First-principles data

1. orthorhombic CuGaCl4 (space group Cmmm, no. 65), pressure: 6 GPa: DFT-HSE06 calculated min. direct gap 1.784 eV
2. rhombohedral ordered In0.5Ga0.5S (space group R3m, no. 160): r²SCAN+D3(BJ) calculated min. direct gap 1.356 eV
3. 2H beta-GaSe: LAK calculated min. direct gap 1.874 eV [expt.: smallest direct gap = 1.97 eV (powder, diffuse reflectance)]
4. GeSc2Se2Te2 (space group I-4m2), +1.6% biaxial strain in the (001) plane, other dimensions held: DFT (LDA) calculated min. direct gap 0.318 eV
5. rock-salt ZnO (space group Fm-3m): GLLB-SC calculated min. direct gap 3.053 eV [expt.: ZnO (P63mc): band gap = 3.4 eV (298 K)]
6. orthorhombic GeS: DFT-PBEsol calculated min. direct gap 1.061 eV [expt.: smallest direct gap = 1.7 eV (single crystal, 20 K, photoreflectance)]
7. Sb2OS2, two-dimensional crystal, uniaxial strain of +4.8% in the sheet plane, transverse to the shortest primitive vector: DFT-PBEsol calculated min. direct gap 2.017 eV
8. hexagonal GaBNP (space group P-6m2, no. 187), biaxial ε∥ = -1%, (0001) plane: DFT (LDA) calculated min. direct gap 0.710 eV
9. tetragonal HfZrGeSnO8 (space group I-4, no. 82): DFT-PBE calculated min. direct gap 3.246 eV
10. Pb2SSe (space group R-3m): rev-vdW-DF2 calculated min. direct gap 0.392 eV [expt.: PbS0.5Se0.5 (alloy, Fm-3m): band gap = 0.33 eV (300 K)]
11. 2H-MoTe2, pressure: 1 GPa: DFT-r2SCAN calculated min. direct gap 1.125 eV [expt.: MoTe2 (P63/mmc): smallest direct gap = 1.06 eV (roughly, as the A exciton's energy, at an unstated temperature, by spectroscopic ellipsometry, on exfoliated multilayer flakes)]
12. monoclinic ordered GeSe0.75Te0.25 (space group Pm, no. 6), biaxial ε∥ = -2%, (001) plane: PBE0@PBE calculated min. direct gap 1.668 eV
13. SnSi5Ge6 (space group Pmm2), -0.75% uniaxial strain along [010]: PBE0@PBE (remark: doubtful: the step to a band edge, which was taken from another method's bands, may not hold here) calculated min. direct gap 1.473 eV
14. Cd4Zn2S3Se3 (space group P3m1): PBEsol0 calculated min. direct gap 2.314 eV
15. tetragonal ordered W0.75Mo0.25Se3 (space group P4, no. 75), pressure: 2 GPa: DFT (LDA) calculated min. direct gap 0.328 eV
16. monoclinic Sn2OF2 (space group C2/m, no. 12): DFT (LDA) calculated min. direct gap 2.488 eV
17. PbF2 (space group Fm-3m): GW (G0W0@PBE) calculated min. direct gap 6.647 eV [expt.: band gap = 5.0 eV (cubic)]
18. orthorhombic InAlPAs (space group Pmm2, no. 25): GW (G0W0@PBE) calculated min. direct gap 1.497 eV
19. PbSnO2, sheet, +0.5% uniaxial strain in its plane, at right angles to a shortest lattice vector: DFT (LDA) calculated min. direct gap 2.791 eV
20. rhombohedral ordered Sc0.5Ga0.5N (space group R-3m, no. 166): revPBE calculated min. direct gap 2.574 eV
21. trigonal GaAl2P3 (space group P3m1, no. 156), biaxial ε∥ = -0.8%, (0001) plane: GW (G0W0@PBE) calculated min. direct gap 3.173 eV
22. monoclinic HfZr2GeO8 (space group Cm, no. 8): DFT-r2SCAN calculated min. direct gap 4.457 eV
23. rhombohedral Mg2PI (space group R3m, no. 160): GW (G0W0@PBE) calculated min. direct gap 2.156 eV
24. monoclinic SnSi2O6 (space group C2, no. 5): GW (G0W0@PBE) calculated min. direct gap 6.335 eV